formula	symmetry	case	experimental value	functional	remark	result
LiNiGa2	Fm-3m	-	-	PBEsol	-	atomic volume 12.4 Å^3/atom
GeSi7	P-43m	biaxial ε∥ = -1.5%, (001) plane	-	PBE	-	calculated band-gap energy 0.27 eV
MgO	P4/nmm	-	MgO (rocksalt, Fm-3m): highest zone-centre phonon = 401 cm⁻¹ (powder, IR absorption)	r2SCAN+rVV10	doubtful: the result may have an error that comes from the set-up or the analysis; without LO-TO splitting	highest-frequency Γ mode without LO–TO splitting 580 cm⁻¹
CdHgTe2	P-4m2	-	-	r2SCAN	without LO-TO splitting	highest-frequency Γ mode without LO–TO splitting 143 cm⁻¹